Calculated properties

## trigonal Sc3Ga2Al3N8 in P3m1, Zn(Ga) (site 2 of 2), 1-in-6 replacement
DD-r²SCANH results
remark: doubtful: the k-mesh, or the interpolation on it, may be too coarse
total magnetization of the cell: 1 μB

## orthorhombic NbTi3O8 in Pmm2, neutral V(Ti) (site 3 of 3), 24 atoms per supercell
HSEsol results
D(E) averaged from about 0.4 eV below to about 0.4 eV above EF: 0.111 states/eV per atom

## tetragonal RhCo2(101) slab in P4/nmm, film thickness 10.0 Å
HSE06 results
D(E) averaged from about 0.2 eV below to about 0.2 eV above EF: 0.368 states/eV per atom
spin polarisation near the Fermi level: -34.87 %
maximum atom-resolved spin moment: 2.347 μB

## tetragonal CoNi5 in P4/mmm
LDA results
computed band gap: 0.00 eV

## orthorhombic ZrMoGe in Pnma
r²SCAN-L results
remark: doubtful: it includes the strain energy of another functional's geometry
enthalpy of formation: -0.58 eV per atom

## InAl3Te2S2 in Cm
rVV10 results
volume per atom: 27.9 A^3/atom

## orthorhombic MoCo3 in Pmmn
SevenNet-0 (machine-learned potential) results
volume per atom: 11.6 A^3/atom
experimental value: MoCo3 (P63/mmc): volume 11.69 Å³/atom (diffraction)

## monoclinic Zr2TiS4Se2 in Cm
r²SCAN+D3(BJ) results
bulk modulus K: 38 GPa

## 1T-NbS2, Si(S), Si doping level: 2.78%
r²SCAN+D3(BJ) results
remark: doubtful: the cells may differ in a second way, such as a distortion that only some of them made, so their differences needn't come from the stated change
D(E) averaged from about 0.4 eV below to about 0.4 eV above EF: 0.448 states/eV per atom

## hexagonal V2SiN2S2 in P-6m2, neutral Vac(S), 28 atoms per supercell
HSE06 results
remark: doubtful
computed max. energy gap near EF: 0.225 eV
computed energy of the lowest unoccupied state relative to the highest occupied state: 0.225 eV

## monoclinic AlB6N7 in C2
HSE06 results
computed max. energy gap near EF: 5.298 eV
computed energy of the lowest unoccupied state relative to the highest occupied state: 5.298 eV

## monoclinic Ca3Pt4Ga2(010) slab in C2/m, film thickness 6.4 Å
r2SCAN results
remark: doubtful
D(E) averaged from about 0.2 eV below to about 0.2 eV above EF: 0.416 states/eV per atom

## tetragonal TiRh2Si in I4/mmm
PBEsol results
D(E) averaged from about 0.2 eV below to about 0.2 eV above EF: 0.482 states/eV per atom
Fermi velocity averaged over the Fermi surface: 2.803 10⁵ m/s
G_VRH: 62.80 GPa
E_VRH: 173.3 GPa
C11: 284.5 GPa
C12: 256.8 GPa

## tetragonal YSc2ZrSb2(100) slab in I4mm, film thickness 6.2 Å
HSE12s results
remark: doubtful: it includes the strain energy of another functional's geometry
E_surf: 1.18 J/m2

## tetradymite-type Bi2Te2Se in R-3m, C substituting for Se, 1 in 7
MACE-MPA-0+D3(BJ) (machine-learned potential) results
ΔE_sub: 4.96 eV

## orthorhombic Mo2Co3Si4(010) slab in Imm2, film thickness 11.6 Å
r2SCAN results
E_surf: 2.41 J/m2

## monoclinic Cd4SSe3 in Pm, neutral V(Se) (site 6 of 6), 32 atoms per supercell
HSE06 results
computed max. energy gap near EF: 1.754 eV
computed energy of the lowest unoccupied state relative to the highest occupied state: 1.754 eV

## triclinic Mn2Pd6Sn in P-1, Ti(Mn), 1-in-8 replacement
PET-OMat-S (machine-learned potential) results
ΔE_sub: -1.32 eV

## tetragonal Cs2SnBr4I2 in I4/mmm
r2SCAN results
volume per atom: 40.1 A^3/atom

## tetragonal RuIn3(100) slab in P42/mnm, film thickness 7.0 Å
r2SCAN results
average nearest-neighbor distance: 2.593 Å
distance between the top and bottom atomic planes of the slab: 5.735 Å
shortest nearest-neighbor distance: 2.352 Å

## monoclinic K2H2VOF5 in C2/c
PBEsol results
cell length a: 9.657 Å
cell parameter along the b axis: 8.032 Å
unit-cell parameter c: 7.736 Å

## Rb2CaCl2I2 in I4/mmm, (100) surface, 8.0 Å film
HSEsol results
valence band maximum below the vacuum level: 5.97 eV

## WCo2Pt in I-4m2, neutral Co vacancy (site 2 of 2), 36-atom cell
r2SCAN results
mean outward displacement of first-shell atoms from the defect site: -0.014 Å
max. displacement of host atoms: 0.033 Å

## AgCuSb in P4/nmm
PBEsol results
D(E) averaged from about 0.4 eV below to about 0.4 eV above EF: 0.303 states/eV per atom